SrRuSn3 in I4mm, Pb substituting for Sn (6-fold site), 1 in 15
functional: r²SCAN
remark: doubtful: the cells may differ in a second way, such as a distortion that only some of them made, so their differences needn't come from the stated change
density of states within about 0.4 eV of the Fermi energy: 0.565 states/eV per atom

MgScPt in Pnma
functional: r²SCAN
density of states within about 0.4 eV of the Fermi energy: 0.590 states/eV per atom

rhombohedral ordered CoGe0.625Si0.375 in R3, zinc incorporated on the cobalt sublattice (Zn_Co) (site 4 of 4), 1 of 16 replaced
functional: HSE
density of states within about 0.4 eV of the Fermi energy: 0.243 states/eV per atom

cubic Ta-Mn-Ru-Ga compound TaMnRuGa in F-43m
functional: r²SCAN
density of states within about 0.4 eV of the Fermi energy: 0.672 states/eV per atom
degree of spin polarisation around EF: -90.16 %
maximum local spin moment: 1.322 Bohr magnetons

orthorhombic Mg-Cd-Cu compound MgCd2Cu in Fmmm
functional: LDA
density of states within about 0.4 eV of the Fermi energy: 0.290 states/eV per atom

monoclinic Ca-Pt-Al compound CaPtAl4 in P21/m
functional: r²SCAN
density of states within about 0.4 eV of the Fermi energy: 0.295 states/eV per atom

TiRu6Si5 in C2/m
functional: HSEsol
density of states within about 0.4 eV of the Fermi energy: 0.091 states/eV per atom

tetragonal Sc-Fe-Al compound ScFe4Al8 in I4/mmm
functional: GGA-PBEsol
density of states within about 0.4 eV of the Fermi energy: 0.575 states/eV per atom
degree of spin polarisation around EF: -20.93 %
maximum local spin moment: 1.340 Bohr magnetons
expt.: ordered moment 1.23 μB (single crystal, for Fe, 8 K, single-crystal neutron diffraction)

hexagonal calcium yttrium sulfide (CaYS2) in P63/mmc, strontium incorporated on the calcium sublattice (Sr_Ca), 1 of 8 replaced
functional: HSE
density of states within about 0.4 eV of the Fermi energy: 0.302 states/eV per atom

hexagonal Co-Pt compound CoPt5 in P-62m, gold incorporated on the platinum sublattice (Au_Pt) (next to 2 Co and 10 Pt), 1 of 30 replaced
functional: r²SCAN
density of states within about 0.4 eV of the Fermi energy: 1.061 states/eV per atom
degree of spin polarisation around EF: -34.90 %
maximum local spin moment: 2.376 Bohr magnetons

monoclinic Ru-Rh-Ni compound RuRhNi3 in Cm
functional: WC
density of states within about 0.4 eV of the Fermi energy: 1.485 states/eV per atom

monoclinic Pd7InSb2As2 in C2/m, neutral arsenic-on-palladium antisite (As_Pd) (12-fold site), 48 atoms per supercell
functional: r²SCAN
density of states within about 0.4 eV of the Fermi energy: 0.335 states/eV per atom

tetragonal ruthenium aluminum boride (Ru4Al3B2) in P4/mmm, neutral carbon interstitial (C_i), 36 atoms per supercell
functional: r²SCAN
density of states within about 0.4 eV of the Fermi energy: 0.259 states/eV per atom

hexagonal dinickel germanide in P63/mmc
functional: HSE
density of states within about 0.4 eV of the Fermi energy: 0.396 states/eV per atom

tetragonal cesium silver chloride (CsAgCl3) in I4/mmm, barium incorporated on the cesium sublattice (Ba_Cs), 1 of 6 replaced
functional: rev-vdW-DF2
density of states within about 0.4 eV of the Fermi energy: 0.266 states/eV per atom

ZrTi5C6 in P-3m1, N substituting for C (site 1 of 3), 1 in 24
functional: HSEsol
density of states within about 0.4 eV of the Fermi energy: 0.110 states/eV per atom